Simulation summary

chalcopyrite AgGaS2 [I-42d], -1.5% uniaxial strain along [001] by r2SCAN meta-GGA => average volume per atom 21.4 Å³ per atom [measured: unstrained AgGaS2 (I-42d): volume 21.30 Å³/atom (diffraction)]